DFT results

## C1 Nb3 S2 (P-3m1)
PET-OMat-S (machine-learned potential) results
volume: 15 Å³/atom

## nevskite (BiSe) (P-3m1), -0.8% biaxial strain in the (0001) plane
PBE+D3(BJ) results
volume: 29 Å³/atom
experimental value: unstrained BiSe (Fm-3m): volume = 26.87 Å³/atom (diffraction)

## rutile VO2, no spin
WC results
volume: 10 Å³/atom
experimental value: VO2 (P42/mnm): volume = 9.77 Å³/atom (diffraction)

## CsCl-type AgSc
PBE results
volume: 20 Å³/atom
experimental value: volume = 19.86 Å³/atom (diffraction)

## Pt1 Ru3 (R-3m), -3% uniaxial strain along [1-100]
PBE results
volume: 14 Å³/atom

## Co2 Fe3 Ni1 (P4/mmm), +0.5% biaxial strain in the (100) plane
EAM (force field) results
volume: 11 Å³/atom

## ordered ZnS0.5Se0.5 (P3m1), at 1 GPa
PBE results
volume: 21 Å³/atom

## Li3Ag (I4/mmm)
PBE+D3(BJ) results
volume: 15 Å³/atom

## Ag2 Ge2 Sr1 (I4/mmm)
r²SCAN results
volume: 21 Å³/atom
experimental value: volume = 21.49 Å³/atom (diffraction)

## N6 Nb5 Ta1 (R32), at 6 GPa
PBE results
volume: 11 Å³/atom

## Cd1 S6 Zn5 (P3m1), +1.5% biaxial strain in the (0001) plane
Stillinger-Weber (force field) results
volume: 21 Å³/atom

## ordered Ga0.5Al0.5Sb (Pmn21)
r²SCAN results
volume: 29 Å³/atom

## ordered Mg0.5Zn0.5O (I-42d), +1% biaxial strain in the (100) plane
rigid-ion Morse (force field) results
volume: 12 Å³/atom

## ordered TiSi0.75Ge0.25 (P2/m)
PET-OMat-S (machine-learned potential) results
volume: 15 Å³/atom

## Co4 Fe5 Ni1 (P4/mmm)
PBEsol results
volume: 11 Å³/atom

## wurtzite MgSe (P63mc)
r²SCAN results
volume: 26 Å³/atom